Computed values

compound, space group, system, method, remark, calculated bandgap energy [eV], expt.
MgHgSe2, "C2/m, monoclinic", -, SG4, -, 0.79, -
LiInS2, "R-3m, rhombohedral", -, CAM-B3LYP, -, 5.47, LiInS2 (Pna21): band gap 3.57 eV (298 K)
GaAl2PAs2, "Immm, orthorhombic", -, r2SCAN+SOC, -, 0.00, -
Ti3IrCo2, "P4/mmm, tetragonal", -, hybrid DFT (HSE06), -, 0.00, -
beta-SiC, -, -, hybrid DFT (HSE06), -, 2.25, band gap 2.4 eV (beta)
NiCuS2, "P-4m2, tetragonal", -, hybrid DFT (HSE06), -, 0.00, -
Ba2SrO3, Immm, +1.5% uniaxial strain along [010], DD-r2SCANH, -, 4.76, -
InAl2As2Sb, "Pm, monoclinic", -, B1WC, -, 0.99, -
Ag2In2SeS3, "C2, monoclinic", "+1.5% biaxial strain in the (001) plane, other dimensions held", evGW0@r2SCAN, -, 1.15, -
SrLaAu2Sb2, "P-3m1, trigonal", -, DFT (PBEsol), -, 0.00, -
Na3Sr3P2Sb, "P-62m, hexagonal", -, GW (G₀W₀@HSE06), -, 1.95, -
CdSnGe2O6, "R3, rhombohedral", on the lattice of MgSnGe2O6, hybrid DFT (HSE06), -, 2.67, -
Cs4Br2IClF4, Amm2, -, hybrid DFT (HSE06), -, 3.83, -
Y2H2SeS3, "Pm, monoclinic", -1.5% uniaxial strain along [010], optB88-vdW, -, 1.79, -
KF, Fm-3m, -0.8% biaxial strain in the (111) plane, hybrid DFT (HSE06), -, 8.13, unstrained KF (Fm-3m): optical gap 9.8 eV (lowest absorption peak)
CaSc2B2O7, "R32, rhombohedral", at 2 GPa, hybrid DFT (HSE06), -, 6.18, -
CaGeO3, "R-3, rhombohedral", -, TM, -, 3.93, -
Cu2ZnGeSe3Te, Cm, on the lattice of Cu2CdGeSe3Te, HSEsol, doubtful, 0.56, -
RbK2H2F, "I4/mmm, tetragonal", "+1.5% biaxial strain in the (001) plane, other dimensions held", M08-SO, -, 6.62, -
Pb4CdHgS4Se2, "P1, triclinic", -, HSE12, -, 1.29, -
CsAuC2, P42/mmc, -, hybrid DFT (HSE06), -, 2.83, -
Hg4Bi7Sb, P3m1, -, DFT (r2SCAN), -, 0.00, -
Mn2PtGe, "P4/mmm, tetragonal", -2.4% uniaxial strain along [100], SCAN, -, 0.00, -
antiperovskite Y3AlC, -, -, PBEsol+SOC, -, 0.00, -